Calculated properties

When the (112̄0) Ba₂Pd₆AlSb surface (R3̄m) (10.3 Å thick layer) is calculated with DFT-PBEsol (remark: doubtful: the cell's symmetry or starting geometry may have kept it from a lower structure), the E_vac − EF is 4.09 eV. When the (112̄0) ScCo₂ZnGe₂ surface (P3̄m1) (7.9 Å thick layer) is calculated with DFT-r2SCAN, the mean nearest-neighbor separation is 2.420 angstrom, the slab thickness between the outermost nuclei is 6.343 angstrom and the smallest interatomic separation is 2.307 angstrom. When sodium incorporated on the strontium sublattice (Na_Sr) (next to 3 Au and 4 Cu) in Sr₂AuCu (P2₁/m) (site fraction 1/16) is calculated with DFT-HSE06, the ΔE_sub is 0.65 eV. When a sheet of AsP (P3m1) (1-layer) is calculated with v2-sregTM, the calculated band-gap energy is 2.04 eV. Experiment gives bulk P0.5As0.5 (alloy, Cmce) a band gap of 0.26 eV (absorption edge from polarised infrared reflection). When hafnium incorporated on the zirconium sublattice (Hf_Zr) in SrZrP₂O₈ (P1̄) (site fraction 1/4) is calculated with DFT-HSE06 (remark: doubtful: the cell isn't fully relaxed), the calculated largest gap near EF is 6.170 eV and the calculated energy gap between occupied and unoccupied states is 6.170 eV. We ran DFT-HSE06 on the (11-20) surface of Mg4Ag3Sn (R-3m) (7.1 Å film) and found that its electronic DOS in a window of about ±0.2 eV centered on the Fermi energy is 0.251 states/eV per atom. We ran r2SCAN+D3(BJ) on tin incorporated on the antimony sublattice (Sn_Sb) (next to 4 In) in In₅AlP₃Sb₃ (Cm) (site fraction 1/9) (remark: doubtful) and found that its ΔE_sub is 0.92 eV. We ran DFT-PBEsol on niobium incorporated on the silicon sublattice (Nb_Si) in A15 trimolybdenum silicide (with 25% niobium) and found that its electronic DOS in a window of about ±0.4 eV centered on the Fermi energy is 0.564 states/eV per atom. When a neutral antimony self-interstitial (Sbᵢ) in Al₆As₅Sb (Pmm2) (48-atom supercell, elemental reference states) is calculated with N12 (remark: doubtful: it includes the strain energy of another functional's geometry), the formation energy is 3.16 eV. We ran HSEsol on SrPd₄In (F4̄3m) and found that its Hill-averaged Poisson ratio is 0.395. When carbon incorporated on the nitrogen sublattice (C_N) (site 1 of 4) in GaAl₆N₇ (Imm2) (with 14.3% carbon) is calculated with WC (remark: doubtful), the total magnetic moment per cell is 0.249 Bohr magnetons and the largest local spin magnetic moment μ_spin is 0.124 Bohr magnetons. We ran DFT-r2SCAN on copper incorporated on the nickel sublattice (Cu_Ni) in Tb₂NiAs₂ (P6₃/mmc) (site fraction 1/6) and found that its ΔE_sub is 0.26 eV. We ran DFT-r2SCAN on manganese incorporated on the tantalum sublattice (Mn_Ta) in cubic Laves phase TaCr₂ (site fraction 1/8) and found that its length of lattice vector a is 6.869 angstrom, its mean dopant-site bond length (CN = 16) is 2.857 angstrom and its change in average atomic volume is -1.033 %. We ran vdW-DF3-opt1 on N substituting for S (3-fold site) in MgTi4S8 (R-3m) (1 in 32) (remark: doubtful: it includes the strain energy of another functional's geometry) and found that its ΔE_sub is 0.72 eV. When a sheet of TaBSe (R3̄m) (1-layer) is calculated with HSEsol, the calculated band-gap energy is 0.00 eV. When Ti₃SiO (Cmcm) is calculated with DFT-HSE06, the electronic DOS in a window of about ±0.4 eV centered on the Fermi energy is 0.295 states/eV per atom. We ran r2SCAN+SOC on zinc incorporated on the aluminum sublattice (Zn_Al) in Ca₃AuAl₃Ge₂ (P31m) (site fraction 1/9) and found that its electronic DOS in a window of about ±0.4 eV centered on the Fermi energy is 0.159 states/eV per atom. When aluminum incorporated on the indium sublattice (Al_In) (next to 3 Cu and 7 Ni) in Ni₅Cu₃In₄ (P2/m) (site fraction 1/8) is calculated with DFT-r2SCAN, the ΔE_sub is -1.13 eV. When the (112̄0) ordered InP₀.₅As₀.₅ surface (P6̄m2) (5.8 Å thick layer) is calculated with PET-MAD-S 1.6 (machine-learned potential), the surface energy per unit area is 0.51 J m⁻². When La₅As₄Bi (R3̄m) is calculated with PET-OMat-S (machine-learned potential), the E_f is -1.45 eV atom⁻¹. When Li substituting for Al in B2 RhAl (Pm-3m) (1 in 16) is calculated with DFT-r2SCAN, the electronic DOS in a window of about ±0.4 eV centered on the Fermi energy is 0.179 states/eV per atom. We ran DFT-HSE06 on copper incorporated on the cadmium sublattice (Cu_Cd) (site 3 of 5) in MgCd₅S₄Te₂ (Cm) (site fraction 1/15) and found that its calculated largest gap near EF is 1.296 eV and its calculated energy gap between occupied and unoccupied states is 0.000 eV. We ran DFT-r2SCAN on Cd₆S₅Se (Cm) and found that its reciprocal of the direction-averaged inverse hole effective mass is 0.403 m0. When the (010) Ag₂CdSiS₃Te surface (Cm) (15.7 Å thick layer) is calculated with DFT-PBEsol, the ionisation energy is 5.68 eV.